Computed values

GaB2F7 in C2
functional: r²SCAN+rVV10
volume per atom: 13.8 Å³ per atom

CaSb3O4I3 in Cm
functional: optB86b-vdW
volume per atom: 21.9 Å³ per atom

TbH2 in Fm-3m
functional: r2SCAN
volume per atom: 11.9 Å³ per atom
experimental value: volume 12.03 Å³/atom (diffraction)

Sr3BiF4 in P4/mmm
functional: r2SCAN
volume per atom: 21.0 Å³ per atom

Rb2LiNbO4 in P21, no. 4
functional: r2SCAN
volume per atom: 17.6 Å³ per atom

BaZn2SnBi in P4/nmm, no. 129
functional: r²SCAN+rVV10
volume per atom: 26.6 Å³ per atom

LiYSeCl2 in Cmcm, no. 63
functional: r2SCAN
volume per atom: 22.0 Å³ per atom

Rb2Te5 in Cmcm, no. 63
functional: r²SCAN+rVV10
volume per atom: 38.7 Å³ per atom